Calculated properties

compound, symmetry, case, theory, remark, result, lab value
ordered Hg0.5Zn0.5Te, "P63mc, no. 186", -, PBEsol, -, formation enthalpy -0.25 eV/atom, -
Ti3Nb2N5, R-3m, +1.6% biaxial strain in the (10-10) plane, PBEsol, -, length of lattice vector a 2.991 Å; unit-cell edge length c 38.12 Å; calculated density 6.649 g/cm^3; mean nearest-neighbor separation 2.129 Å; d_min(N–first shell) 2.093 Å; maximum first-shell bond length around nitrogen 2.214 Å, -
rubidium silver bismuth chloride, "P4/mmm, no. 123", under 8 GPa pressure, PBE, -, calculated bandgap energy 0.00 eV, -
PbTiSr2O6, "Fm-3m, no. 225", -, revTPSS, doubtful: it includes the strain energy of another functional's geometry, formation enthalpy -2.42 eV/atom, -
ordered Ge0.1Si0.9, "I-4, no. 82", keeping the SnSi9 lattice, GFN1-xTB (tight binding), -, calculated smallest direct gap 0.931 eV, -
trirutile-type magnesium tantalate, -, under 8 GPa pressure, SevenNet-0 (machine-learned potential), -, volume per atom 11.2 Å3/atom, MgTa2O6 (P42/mnm) at ambient pressure: volume 11.38 Å³/atom (diffraction)
TaYPb2F12, "C222, no. 21", -, BLYP, -, calculated bandgap energy 4.37 eV, -
TaNO, "C2/m, no. 12", +1.6% equibiaxial strain in (001), PBE0@PBE, -, calculated smallest direct gap 4.363 eV, "unstrained TaNO (C2/m): smallest direct gap 2.59 eV (powder, optical)"
hcp Rh, P63/mmc, -, MACE-MPA-0 (machine-learned potential), -, wavenumber of the lowest-lying optical phonon at the Brillouin zone centre (negative if imaginary) 125.2 cm⁻¹, -
Pt2Hf2SSe7, "P3m1, no. 156", -0.75% equibiaxial strain in (0001), PBE+D3(BJ), -, DOS within ~0.4 eV of E_F 0.154 states/eV per atom; E_strained − E_unstrained 1.296 meV per atom; mean in-plane stress σ_∥ (positive = tensile) -1.218 GPa, -
AlGaScN3, "I4mm, no. 107", -2% equibiaxial strain in (001), PBEsol, doubtful, average electronic part of the relative permittivity 11.34; long-wavelength index of refraction (isotropic average) 3.367, -
Al2GaInN4, "Pm, no. 6", +1.2% equibiaxial strain in (010), PBEsol, -, maximum first-shell bond length around nitrogen 2.170 Å; out-of-plane strain ε_⊥ for the (010) orientation -0.779 %, -
Li8SiGeO8, "Amm2, no. 38", "+1% [010] uniaxial strain, lateral dimensions fixed", PBE+D3, -, electron effective mass 0.63 m₀, -
WSb, P-6m2, at 10 GPa, MACE-MPA-0 (machine-learned potential), -, volume per atom 18.0 Å3/atom, -
Zr2CN, P3m1, -, PET-OMAD-S (machine-learned potential), -, volume per atom 12.3 Å3/atom, -
TiMoTe4, "P4/mmm, no. 123", -1.5% equibiaxial strain in (001), WC, -, DOS within ~0.2 eV of E_F 1.155 states/eV per atom; electron spin polarization in an energy window around E_F -0.86 %; largest on-site spin moment 1.150 μ_B, -
In3AlN4, P3m1, -, PET-OMAD-S (machine-learned potential), -, volume per atom 14.2 Å3/atom, -
Bi3Au, "P4/mmm, no. 123", -, PET-OMat-S (machine-learned potential), -, formation enthalpy 0.24 eV/atom, -
tungsten disulphide, "Pa-3, no. 205", -, vdW-DF-cx, -, volume per atom 17.0 Å3/atom, WS2 (R3m): volume 17.74 Å³/atom (diffraction)
zinc-blende CdTe, F-43m, +0.8% uniaxial strain along [001], MACE-MPA-0 (machine-learned potential), -, wavenumber of the lowest-lying optical phonon at the Brillouin zone centre (negative if imaginary) 123.0 cm⁻¹, -
spinel nickel germanate, -, -1.6% equibiaxial strain in (001), PET-OMat-S (machine-learned potential), -, E_strained − E_unstrained 4.629 meV per atom; mean in-plane stress σ_∥ (positive = tensile) -4.647 GPa, -
CuAg2TeS3Br, Cm, -, PBE, -, formation enthalpy -0.16 eV/atom, -
Pb4MgSSe4, "I4mm, no. 107", -, PET-MAD-S 1.6 (machine-learned potential), -, formation enthalpy -0.80 eV/atom, -
K2As2SnS6, "P-3, no. 147", -, HSE03, -, calculated smallest direct gap 2.304 eV, -
InLiSeTe, "I212121, no. 24", "+1.5% (001) biaxial strain, out-of-plane dimension fixed", HSE06@PBE, -, calculated smallest direct gap 2.076 eV, -
HgCdSTe, "R3m, no. 160", -3% equibiaxial strain in (0001), HSE06, -, calculated bandgap energy 0.00 eV, -
Al6Zn3Nb4Si3, "Pmm2, no. 25", -1% equibiaxial strain in (010), PBEsol, -, maximum first-shell bond length around zinc 2.905 Å; out-of-plane strain ε_⊥ for the (010) orientation 0.728 %, -
Ga4NSb3, P-4m2, on the lattice of In4NSb3, PBEsol, -, DOS within ~0.2 eV of E_F 0.270 states/eV per atom, -
TiGeS3Se, P3m1, -, PBE+D3(BJ), -, volume per atom 19.6 Å3/atom, -
La4Y2O9, R3, +1% biaxial strain in the (0001) plane, PBE, -, calculated smallest direct gap 4.054 eV, -
GeSn4C, P3m1, -, vdW-DF-cx, -, volume per atom 27.1 Å3/atom, -
Mo2NbTaZr4N8, "Fmm2, no. 42", +1% equibiaxial strain in (001), PET-MAD-S 1.6 (machine-learned potential), -, volume per atom 11.2 Å3/atom, -